formula, space group, case, method, theoretical lowest direct bandgap [eV], observed
CdI2-type TiCl2, P-3m1, -, PBE0, 3.69, -
Pb2O3, #14, on the r2SCAN structure, TASK, 1.87, -
K2Si4O9 wadeite, -, -, HSEsol, 6.99, -
CoP2, P21/c, -, MS2, 0.49, "band gap 0.34 eV (powder, temperature dependence of resistivity)"
marcasite-type RuP2, -, -, PBE0, 2.50, -
Cs2HfF6, #164, -, revTPSS, 7.65, -
Sr(OH)2, #62, -, HSE, 5.99, -
CsCl-type CsI, Pm-3m, on the r2SCAN+rVV10 structure, HSE, 5.05, band gap 6.1 eV (CsCl type)
zinc-blende CdS, #216, -, revPBE, 1.11, band gap 2.5 eV
post-perovskite CaPtO3, -, -, PBE0, 4.04, -
ZnSnSb2, I-42d, -, HSEsol, 0.59, band gap 0.4 eV
β-Ba2TiO4, -, -, optB88-vdW, 4.40, -
layered Cs3Sb2I9, -, -, HSE, 2.04, -
tetragonal YPO4, -, -, r²SCAN, 6.79, "optical gap 8.55 eV (powder, 7 K, exciton peak in VUV luminescence excitation spectrum)"
zircon-type ScPO4, -, -, rVV10, 4.74, -
AgAsSe2, #166, -, r2SCAN0, 1.84, "AgAsSe2 (rocksalt (B1), Fm-3m): band gap 0.9 eV"